CoPd3 (space group P4/mmm) by PBEsol+SOC → density of states N(E) averaged over approximately EF ± 0.2 eV 1.071 states/eV per atom, highest spin magnetic moment among all atomic sites 2.007 Bohr magnetons, magnitude of the largest atomic orbital magnetic moment 0.101 Bohr magnetons; vs measured: CoPd3 (alloy, Fm-3m): ordered moment 2 μB (for Co, neutron diffuse scattering)
BaHBrCl (space group No. 6), under biaxial strain of +1% in the (001) plane by PBEsol → total energy per atom referenced to zero strain 0.755 meV/atom, half-trace of the in-plane stress tensor (compression negative) 0.484 GPa
CaCs₂Cl₂I₂ (space group No. 139), +3% [100] uniaxial strain by r2SCAN → static εr 6.3
ZnPt₂Sc (space group No. 69) by optB86b-vdW → density of states N(E) averaged over approximately EF ± 0.4 eV 0.316 states/eV per atom